First-principles data

## orthorhombic ordered Si0.5Ge0.5 (space group #51), Si(Ge)^{0} defect, Ge-rich environment, 32 atoms per supercell
SevenNet-l3i5 (machine-learned potential) results
formation energy: 0.0 eV

## rock-salt PbTe (space group #225), (0 0 1) face, 9.7 Å thick film
PBEsol results
EA: 3.8 eV
measured: PbTe (cubic, Fm-3m): electron affinity 4.6 eV (298 K)

## cubic platinum nickel silicide PtNiSi (space group #216), (1 1 0) face, 7.8 Å thick film
LDA results
work function Φ: 5.2 eV

## Sn2CGe (space group P3m1)
LDA results
cell volume per atom: 22 Å³/atom

## monoclinic Sb2SeTe2 (space group #12), (0 1 0) face, 6.3 Å thick film
PBE results
remark: doubtful: it includes the strain energy of another functional's geometry
E_surf: 0.4 J/m²

## cubic Ga8P7N (space group #225)
LDA results
average DOS within approximately ±0.4 eV of the Fermi level: 0.433 states/eV per atom

## tetragonal silver gallium telluride AgGaTe2 (space group #122)
PW91 results
cell volume per atom: 32 Å³/atom
measured: volume 29.51 Å³/atom (diffraction)

## monoclinic manganese iron germanide MnFeGe2 (space group #4), (1 0 0) face, 4.6 Å thick film
PBE results
average DOS within approximately ±0.2 eV of the Fermi level: 0.718 states/eV per atom
spin polarisation in the vicinity of the Fermi level: -31.07 %
maximum spin magnetic moment on a single atom: 2.681 μ_B

## trigonal ordered Ge0.125Si0.875 (space group #156), V(Si)^{0} defect (site 3 of 7), 32-atom simulation cell
HSE06@PBE results
remark: doubtful: the cell, or its vacuum, may be too small for this result
computed maximum gap around the Fermi energy: 1.057 eV
computed gap between the highest occupied and lowest unoccupied levels: 1.057 eV

## monoclinic lithium silver tantalum telluride LiAgTa2Te6 (space group #12)
PET-OMAD-S (machine-learned potential) results
formation energy: -0.4 eV/atom

## rhombohedral tantalum niobium carbide Ta2Nb2C3 (space group #160), Mo(Nb) defect (3-fold site), sublattice concentration 1/8
LDA results
remark: doubtful: it includes the strain energy of another functional's geometry
substitutional energy: 0.7 eV

## tetragonal Li2Sn5 intermetallic (space group #127), (1 0 0) face, 10.2 Å thick film
PBEsol results
average DOS within approximately ±0.2 eV of the Fermi level: 0.505 states/eV per atom

## monoclinic ordered MoS1.25Te0.25Se0.5 (space group #6)
GFN1-xTB (tight binding) results
remark: doubtful: it relaxed to a cell whose proportions differ from the given one's by over 8%
cell volume per atom: 19 Å³/atom

## Sn2Sb2Te5 (space group Cm), (010) surface, 12.4 Å film
HSEsol results
computed Eg (direct): 0.920 eV

## In3GaSe4 (space group Pm), sheet, 2 layers
PBE+D3(BJ) results
average nearest-neighbour interatomic distance: 2.587 Å
distance between the outermost atomic planes: 13.60 Å
average layer-to-layer distance: 8.241 Å

## rhombohedral Sb2Se2Te (space group #166), 2D slab, 2 layers thick
MACE-MPA-0+D3(BJ) (machine-learned potential) results
cleavage energy Ecl: 0.4 J/m²